| crystal | symmetry | system | functional | result | experimental value |
|---|---|---|---|---|---|
| Al4Ga2N5P | No. 156 | +2.25% biaxial strain in the (11-20) plane | r2SCAN | unit-cell parameter a 3.277 Å; c 16.33 Å; mass density 3.879 g/cm³; average nearest-neighbor distance 1.957 Å; smallest first-neighbour distance of nitrogen 1.913 Å; longest center-to-vertex distance in the N coordination polyhedron 2.001 Å | - |
| CdPbSrO2ICl | No. 8 | - | HSE06 | unit-cell parameter a 12.32 Å; cell length b 4.061 Å; c 8.109 Å; mass density 5.719 g/cm³; average nearest-neighbor distance 2.441 Å; lattice parameter β (conventional cell) 120.5 degrees | - |
| ordered NaMgP0.5Sb0.5 | No. 99 | - | PBEsol | unit-cell parameter a 4.445 Å; c 7.284 Å; mass density 2.854 g/cm³; average nearest-neighbor distance 2.802 Å | - |
| Mg2SiO4 | Cmc21 | - | r2SCAN | unit-cell parameter a 2.764 Å; cell length b 9.376 Å; c 9.365 Å; mass density 3.850 g/cm³; average nearest-neighbor distance 1.846 Å; smallest first-neighbour distance of magnesium 1.995 Å | Mg2SiO4 (olivine, Pnma): density 3.22 g/cm³ |
| γ-CuI | F-43m | at 0.5 GPa | PBEsol | unit-cell parameter a 5.918 Å; mass density 6.104 g/cm³; average nearest-neighbor distance 2.563 Å; smallest first-neighbour distance of iodine 2.563 Å; longest center-to-vertex distance in the I coordination polyhedron 2.563 Å; volume change -0.942 % | CuI (F-43m) at ambient pressure: density 5.63 g/cm³ (298 K); CuI (cF8, F-43m) at ambient pressure: a = 6.04 Å |
| CuPdSrGe2 | No. 119 | at 8 GPa | r2SCAN | unit-cell parameter a 4.219 Å; c 9.978 Å; mass density 7.533 g/cm³; average nearest-neighbor distance 2.609 Å; smallest first-neighbour distance of copper 2.453 Å; longest center-to-vertex distance in the Cu coordination polyhedron 2.453 Å | - |
| ZnAuSrSi2 | No. 22 | - | r2SCAN | unit-cell parameter a 6.099 Å; cell length b 6.100 Å; c 10.36 Å; mass density 7.002 g/cm³; average nearest-neighbor distance 2.636 Å; average bond length from Au to its 4 closest atoms 2.569 Å | - |
| Bi2CaS4 | No. 166 | - | r2SCAN+rVV10 | unit-cell parameter a 4.021 Å; c 38.03 Å; mass density 5.485 g/cm³; average nearest-neighbor distance 2.766 Å | - |
| Ti2ZrC | No. 12 | - | r2SCAN | unit-cell parameter a 4.706 Å; cell length b 8.758 Å; c 3.092 Å; mass density 5.185 g/cm³; average nearest-neighbor distance 2.158 Å; average bond length from C to its 4 closest atoms 2.093 Å | - |
| CaB2HfO6 | No. 167 | -3.6% biaxial strain in the (0001) plane | r2SCAN | unit-cell parameter a 4.725 Å; c 33.96 Å; mass density 5.101 g/cm³; average nearest-neighbor distance 1.534 Å; smallest first-neighbour distance of boron 1.365 Å; longest center-to-vertex distance in the B coordination polyhedron 1.365 Å | - |
| Zn4Au4InMgBa2 | No. 12 | - | r2SCAN | unit-cell parameter a 17.21 Å; cell length b 4.522 Å; c 7.858 Å; mass density 8.881 g/cm³; average nearest-neighbor distance 2.812 Å; lattice parameter β (conventional cell) 116.5 degrees | - |
| GaInBP3 | No. 156 | +1% biaxial strain in the (0001) plane | HSE06 | unit-cell parameter a 3.780 Å; c 9.347 Å; mass density 4.139 g/cm³; average nearest-neighbor distance 2.211 Å; smallest first-neighbour distance of indium 2.444 Å; longest center-to-vertex distance in the In coordination polyhedron 2.514 Å | - |
| silver tetrachloroaurate (AgAuCl4) | No. 15 | -2% biaxial strain in the (001) plane | r2SCAN+D3(BJ) | unit-cell parameter a 12.18 Å; cell length b 3.986 Å; c 13.22 Å; mass density 5.180 g/cm³; average nearest-neighbor distance 2.369 Å; smallest first-neighbour distance of gold 2.305 Å | AgAuCl4 (C2/c): b = 4.101 Å (on the paper's own axes) |
| ordered Mg0.8Zn0.2O | No. 139 | +2.4% biaxial strain in the (001) plane | r2SCAN | unit-cell parameter a 3.051 Å; c 20.72 Å; mass density 4.175 g/cm³; average nearest-neighbor distance 2.066 Å; smallest first-neighbour distance of oxygen 2.059 Å; longest center-to-vertex distance in the O coordination polyhedron 2.158 Å | - |
| Sn2S3Te | Pmn21 | - | rVV10 | unit-cell parameter a 3.777 Å; cell length b 6.725 Å; c 12.57 Å; mass density 4.796 g/cm³; average nearest-neighbor distance 2.687 Å | - |
| TaHf3C4 | No. 47 | - | r2SCAN | unit-cell parameter a 3.245 Å; cell length b 4.585 Å; c 6.498 Å; mass density 13.13 g/cm³; average nearest-neighbor distance 2.280 Å | - |
| InSc2YN4 | No. 99 | - | r2SCAN | unit-cell parameter a 3.294 Å; c 9.329 Å; mass density 5.735 g/cm³; average nearest-neighbor distance 2.244 Å; smallest first-neighbour distance of indium 2.290 Å; longest center-to-vertex distance in the In coordination polyhedron 2.571 Å | - |
| Pt5W | No. 189 | at 4.5 GPa | r2SCAN | unit-cell parameter a 4.791 Å; c 4.539 Å; mass density 21.34 g/cm³; average nearest-neighbor distance 2.742 Å; smallest first-neighbour distance of platinum 2.719 Å; longest center-to-vertex distance in the Pt coordination polyhedron 2.790 Å | - |
| ordered Si0.5Ge0.5 | No. 187 | - | r2SCAN | unit-cell parameter a 3.905 Å; c 6.452 Å; mass density 3.925 g/cm³; average nearest-neighbor distance 2.380 Å; smallest first-neighbour distance of germanium 2.396 Å; longest center-to-vertex distance in the Ge coordination polyhedron 2.466 Å | - |
| In5Al3As8 | Cm | - | HSE06 | unit-cell parameter a 27.55 Å; cell length b 4.200 Å; c 7.281 Å; mass density 4.964 g/cm³; average nearest-neighbor distance 2.527 Å; lattice parameter β (conventional cell) 95.11 degrees | - |
| ZnPt3CaSr | No. 160 | - | r2SCAN | unit-cell parameter a 5.624 Å; c 12.56 Å; mass density 11.27 g/cm³; average nearest-neighbor distance 2.789 Å; smallest first-neighbour distance of platinum 2.646 Å; longest center-to-vertex distance in the Pt coordination polyhedron 3.236 Å | - |
| Ru2TiSi | No. 225 | - | r2SCAN | unit-cell parameter a 5.967 Å; mass density 8.693 g/cm³; average nearest-neighbor distance 2.584 Å | a = 5.96 Å (L2_1, powder, XRD Rietveld refinement) |
| VWS2Se2 | No. 156 | - | r2SCAN+D3(BJ) | unit-cell parameter a 3.238 Å; c 12.54 Å; mass density 6.664 g/cm³; average nearest-neighbor distance 2.422 Å | - |
| Sn3SeS5 | No. 156 | -0.75% biaxial strain in the (0001) plane | r2SCAN+D3(BJ) | unit-cell parameter a 3.659 Å; c 18.10 Å; mass density 4.710 g/cm³; average nearest-neighbor distance 2.580 Å; smallest first-neighbour distance of selenium 2.662 Å; longest center-to-vertex distance in the Se coordination polyhedron 2.662 Å | - |
| Ba3SrHf4O12 | Amm2 | - | PBEsol | unit-cell parameter a 8.250 Å; cell length b 8.253 Å; c 8.316 Å; mass density 8.244 g/cm³; average nearest-neighbor distance 2.209 Å; smallest first-neighbour distance of oxygen 2.069 Å | - |
| ordered In0.4Ga0.2Al0.4Sb | No. 160 | - | r2SCAN | unit-cell parameter a 4.467 Å; c 54.81 Å; mass density 5.060 g/cm³; average nearest-neighbor distance 2.708 Å; smallest first-neighbour distance of gallium 2.666 Å; longest center-to-vertex distance in the Ga coordination polyhedron 2.713 Å | - |
| AuCa2 | No. 64 | - | r2SCAN | unit-cell parameter a 4.438 Å; cell length b 7.046 Å; c 13.06 Å; mass density 4.508 g/cm³; average nearest-neighbor distance 2.923 Å; smallest first-neighbour distance of calcium 2.923 Å | - |
| titanium monoarsenide (TiAs) | No. 187 | -1% biaxial strain in the (0001) plane | r2SCAN | unit-cell parameter a 3.450 Å; c 3.365 Å; mass density 5.878 g/cm³; average nearest-neighbor distance 2.607 Å; smallest first-neighbour distance of arsenic 2.607 Å; longest center-to-vertex distance in the As coordination polyhedron 2.607 Å | - |
| TaIrO4 | No. 109 | - | r2SCAN | unit-cell parameter a 6.756 Å; c 5.970 Å; mass density 10.66 g/cm³; average nearest-neighbor distance 1.970 Å | - |
| tetragonal YC2 | I4/mmm | +2% uniaxial strain along [110] | r2SCAN | unit-cell parameter a 3.706 Å; c 6.179 Å; mass density 4.421 g/cm³; average nearest-neighbor distance 1.676 Å; smallest first-neighbour distance of yttrium 2.443 Å; longest center-to-vertex distance in the Y coordination polyhedron 2.729 Å | unstrained YC2 (I4/mmm): density 4.58 g/cm³ (X-ray density); unstrained YC2 (tetragonal, I4/mmm): a = 3.663, c = 6.171 Å |
| TiRhAg2 | I4/mmm | at 4.5 GPa | r2SCAN | unit-cell parameter a 3.721 Å; c 8.803 Å; mass density 9.988 g/cm³; average nearest-neighbor distance 2.631 Å; smallest first-neighbour distance of silver 2.631 Å; longest center-to-vertex distance in the Ag coordination polyhedron 2.882 Å | - |
| SrSb2SnO6 | R3 | +1.5% uniaxial strain along [0001] | PBEsol | unit-cell parameter a 6.013 Å; c 16.48 Å; mass density 5.270 g/cm³; average nearest-neighbor distance 2.064 Å; smallest first-neighbour distance of oxygen 2.002 Å; longest center-to-vertex distance in the O coordination polyhedron 2.345 Å | - |